PtPdSi (Pm) was studied in DFT-LDA, where its density of states within about 0.2 eV of the Fermi energy equals 0.197 states/eV per atom.

InAlNSb (Pm) (+1.6% biaxial strain in the (001) plane) was studied in optB88-vdW, where its density of states within about 0.2 eV of the Fermi energy equals 0.280 states/eV per atom.

α-molybdenum monoboride ((001) biaxial strain, ε = -1.6%) was studied in DFT-LDA (remark: doubtful: the average over energy may be far from the value at the Fermi level itself, and can even change the other way), where its density of states within about 0.2 eV of the Fermi energy equals 0.316 states/eV per atom.

InNiO3 (P63/mmc) was studied in DFT (PBE) (remark: doubtful), where its density of states within about 0.2 eV of the Fermi energy equals 0.439 states/eV per atom.

Within r2SCAN meta-GGA, cadmium tin nitride (CdSnN2) (P3m1) (pressure: 3 GPa) is found to have a density of states within about 0.2 eV of the Fermi energy of 0.143 states/eV per atom.

Within r2SCAN+rVV10, TiCoCuAl (P4mm) is found to have a density of states within about 0.2 eV of the Fermi energy of 0.642 states/eV per atom and a Fermi-surface average of vF of 3.086 10⁵ m/s.

Cu6InBi (Pmm2) (+3% biaxial strain in the (001) plane) was studied in SCAN, where its density of states within about 0.2 eV of the Fermi energy equals 0.284 states/eV per atom.

Within DFT (PBEsol), Mo2Co2NiSi4 (P3m1) (+3% biaxial strain in the (0001) plane) (remark: doubtful: the k-mesh, or the interpolation on it, may be too coarse) is found to have a density of states within about 0.2 eV of the Fermi energy of 0.646 states/eV per atom.

WIrO6 (P4/mmm) (-0.5% biaxial strain in the (100) plane) was studied in DFT (PBE), where its density of states within about 0.2 eV of the Fermi energy equals 0.397 states/eV per atom, its E_strain equals 0.906 meV/atom and its average in-plane stress (tensile positive) equals -2.021 GPa.

Within DFT (PBE), rock-salt tantalum(IV) carbide is found to have a density of states within about 0.2 eV of the Fermi energy of 0.321 states/eV per atom, a Fermi-surface average of vF of 9.431 10⁵ m/s, an arithmetic mean of the Voigt and Reuss shear moduli of 218.5 GPa, an isotropic Young's modulus in the Voigt–Reuss–Hill (VRH) scheme of 535.8 GPa, an elastic stiffness coefficient c11 of 720.1 GPa and an elastic stiffness coefficient c12 of 129.5 GPa. As measured, TaC (Fm-3m) has a shear modulus of 220 GPa (B1, 300 K), a Young's modulus of 560 GPa, a C11 of 550 GPa (B1, single crystal, neutron data) and a C12 of 150 GPa (B1, single crystal, neutron data).

Within DFT-LDA, CoNiTe2 (P-3m1) (uniaxial [0001] strain of -1%) is found to have a density of states within about 0.2 eV of the Fermi energy of 0.785 states/eV per atom and a Fermi-surface average of vF of 3.391 10⁵ m/s.

Within DFT (PBEsol), TeSe3 (P4/mmm) (+0.8% uniaxial strain along [001]) is found to have a density of states within about 0.2 eV of the Fermi energy of 0.506 states/eV per atom, a Fermi-surface average of vF of 12.47 10⁵ m/s and a uniaxial stress σ (positive in tension) of 0.840 GPa.

A nanosheet of ReSeTe was studied in DFT (PBE), where its density of states within about 0.2 eV of the Fermi energy equals 0.811 states/eV per atom.

Within DFT-LDA, zinc silicon nitride (ZnSiN2) (P-6m2) is found to have a density of states within about 0.2 eV of the Fermi energy of 0.272 states/eV per atom and a Fermi-surface average of vF of 5.175 10⁵ m/s.

TaAsBr (P-6m2) was studied in DFT-LDA, where its density of states within about 0.2 eV of the Fermi energy equals 0.521 states/eV per atom.

LaAg (Pm-3m) was studied in DFT (PBE), where its density of states within about 0.2 eV of the Fermi energy equals 1.078 states/eV per atom and its Fermi-surface average of vF equals 4.596 10⁵ m/s.

Within PBE+D3(BJ), CaAg (Cmcm) is found to have a density of states within about 0.2 eV of the Fermi energy of 0.573 states/eV per atom.

Within r2SCAN meta-GGA, MnP-type nickel monosilicide (Pnma) (strained +2.25% in shear between [010] and [100]) is found to have a density of states within about 0.2 eV of the Fermi energy of 0.242 states/eV per atom.

Within DFT (PBE), Fe2NiNO (I4mm) ((100) biaxial strain, ε = -0.8%) is found to have a density of states within about 0.2 eV of the Fermi energy of 0.843 states/eV per atom, a degree of spin polarisation around EF of -56.47 %, a largest local spin magnetic moment μ_spin of 3.442 μB, an E_strain of 1.349 meV/atom and an average in-plane stress (tensile positive) of -2.443 GPa.

Within DFT (PBEsol), holmium monobismuthide (HoBi) (Fm-3m) (remark: not the ground state) is found to have a density of states within about 0.2 eV of the Fermi energy of 8.919 states/eV per atom, a Fermi-surface average of vF of 0.333 10⁵ m/s, a degree of spin polarisation around EF of -96.19 % and a largest local spin magnetic moment μ_spin of 3.570 μB. In the lab, HoBi (Fm-3m) shows an ordered moment of 10.3 μB (for Ho, give or take 0.6, at a low temperature, by neutron diffraction, on a single crystal).

SrCaCu2Se4 (P4/mmm) was studied in DFT (PBE), where its density of states within about 0.2 eV of the Fermi energy equals 0.314 states/eV per atom.

In4N3Sb (Pmm2) (lattice parameters set to In4N3As values) was studied in DFT (PBEsol) (remark: doubtful), where its density of states within about 0.2 eV of the Fermi energy equals 0.167 states/eV per atom.

Within r2SCAN meta-GGA, MgCu2 (I4/mmm) is found to have a density of states within about 0.2 eV of the Fermi energy of 0.319 states/eV per atom and a Fermi-surface average of vF of 10.41 10⁵ m/s.

Pt2Ni2SiGe3 (Pm) was studied in DFT (PBE), where its density of states within about 0.2 eV of the Fermi energy equals 0.320 states/eV per atom.

V3B4 (Immm) (+2% biaxial strain in the (010) plane) was studied in revTPSS, where its density of states within about 0.2 eV of the Fermi energy equals 0.409 states/eV per atom.

Y2Au2MgSn (P3m1) was studied in DFT (PBEsol), where its density of states within about 0.2 eV of the Fermi energy equals 0.716 states/eV per atom.

Within DFT (PBE), WVC2 (Pmm2) ((001) biaxial strain, ε = +2%) is found to have a density of states within about 0.2 eV of the Fermi energy of 0.739 states/eV per atom and a Fermi-surface average of vF of 3.035 10⁵ m/s.

KScFe2O4 (P4/mmm) was studied in r2SCAN meta-GGA, where its density of states within about 0.2 eV of the Fermi energy equals 0.214 states/eV per atom, its degree of spin polarisation around EF equals -50.66 % and its largest local spin magnetic moment μ_spin equals 3.304 μB.

RuMo (P-6m2) was studied in DFT-LDA, where its density of states within about 0.2 eV of the Fermi energy equals 0.894 states/eV per atom, its Fermi-surface average of vF equals 5.150 10⁵ m/s, its polarization-averaged intraband plasma energy equals 7.375 eV, its free-carrier plasma energy in the ab plane equals 7.694 eV, its c-axis Drude plasma frequency equals 6.692 eV and its ρ × λ (directional average) equals 5.815 10⁻¹⁶ Ω m².

TiTa2NbC4 (Cmmm) ((001) biaxial strain, ε = -1.6%) was studied in DFT (PBE), where its density of states within about 0.2 eV of the Fermi energy equals 0.319 states/eV per atom, its E_strain equals 11.79 meV/atom and its average in-plane stress (tensile positive) equals -10.91 GPa.

Within LAK, Cu5NiSn2 (Pmm2) is found to have a density of states within about 0.2 eV of the Fermi energy of 0.330 states/eV per atom.

Within DFT (PBEsol), ZrNbCu2 (Amm2) is found to have a density of states within about 0.2 eV of the Fermi energy of 0.918 states/eV per atom and a Fermi-surface average of vF of 1.996 10⁵ m/s.